Simulation summary

Calculations on Mg2CdZn2Te5 [Imm2, no. 44] ((010) plane strained biaxially by -1.5%) with r²SCAN yield a strain energy E_s of 3.407 meV atom⁻¹ and an average of the two in-plane principal stresses (tension taken as positive) of -1.147 GPa. With PET-OMat-S (machine-learned potential), we obtain for TiNb3C2N2 [R3m, no. 160] (remark: without LO-TO splitting) a top zone-centre optical mode of 664 1/cm. With LDA, we obtain for Ga2BAs3 [Imm2, no. 44] (remark: without LO-TO splitting) a top zone-centre optical mode of 617 1/cm. With PBEsol, we obtain for V2AlC MAX phase [P63/mmc] (-2% biaxial strain in the (0001) plane) a density of states within about 0.2 eV of the Fermi energy of 0.532 states/eV per atom, a strain energy E_s of 12.32 meV atom⁻¹ and an average of the two in-plane principal stresses (tension taken as positive) of -7.987 GPa. Calculations on Ga4Sb3P [P-43m, no. 215] with SevenNet-0 (machine-learned potential) yield a bulk modulus B of 45 GPa. With GFN1-xTB (tight binding), we obtain for hcp metallic silver [P6_3/mmc, no. 194] ((0001) plane strained biaxially by -1.2%) a cell volume per atom of 19 Å³ per atom. When unstrained Ag (P63/mmc) is measured, the volume is 17.81 Å³/atom (diffraction). With PET-MAD-S 1.6 (machine-learned potential), we obtain for In2GaYN4 [P3m1, no. 156] (remark: without LO-TO splitting) a top zone-centre optical mode of 723 1/cm. With LDA (VWN), we obtain for Gd3CSb [Pm-3m, no. 221] ([110]–[001] shear strain: +6.75%) a magnetic moment of 4.2 μB per atom. Calculations on Sc2AuZnGe2 [Pmm2, no. 25] with MACE-MPA-0 (machine-learned potential) yield a formation enthalpy of -0.6 eV per atom. Calculations on PbZnSe2 [R3m] with PET-OMat-S (machine-learned potential) yield an elastic stiffness constant C11 of 52.25 GPa, an elastic stiffness constant C12 of 24.40 GPa, an elastic stiffness constant C13 of 18.20 GPa, an elastic stiffness constant C33 of 41.66 GPa and an elastic stiffness constant C44 of -8.81 GPa. Calculations on stannite-type AZTS with r²SCAN yield a unit-cell parameter a of 5.482 angstrom, a c-axis length of 12.18 angstrom, a crystal density of 4.790 g/cm3 and an avg. NN distance r_NN of 2.410 angstrom. Experiment gives Ag2ZnSnS4 (I-42m) a = 5.786, c = 10.829 Å (pirquitasite, stannite type). Experiment gives Ag2ZnSnS4 (pirquitasite, I-4) a density of 4.822 g/cm³ (calculated from X-ray cell, X-ray diffraction). Calculations on RbYCr2O6 [P4/mmm, no. 123] with PBE yield a Fermi-level density of states of 0.321 states/eV per atom, a spin polarization ratio near the Fermi energy of 100 % and a highest spin magnetic moment among all atomic sites of 1.604 Bohr magnetons. Calculations on Pt3Pd2Ni3Si4 [Pm, no. 6] (+1.5% strain applied along the [001] axis) with r²SCAN yield a density of states within about 0.4 eV of the Fermi energy of 0.197 states/eV per atom. With PBEsol, we obtain for MgSn2O3 [Cmc2_1, no. 36] (at the lattice parameters of MgZn2O3) a density of states within about 0.4 eV of the Fermi energy of 0.175 states/eV per atom. Calculations on SnWO5 [Pm, no. 6] (-2.4% strain applied along the [001] axis) with PBEsol (remark: doubtful) yield an orientationally averaged effective hole mass (harmonic average) of 2.040 m_e. Calculations on HfTiO4 [P21] (+1% uniaxial strain along [100], other dimensions held) with PBEsol (remark: doubtful) yield an electron effective mass of 4.18 m_e.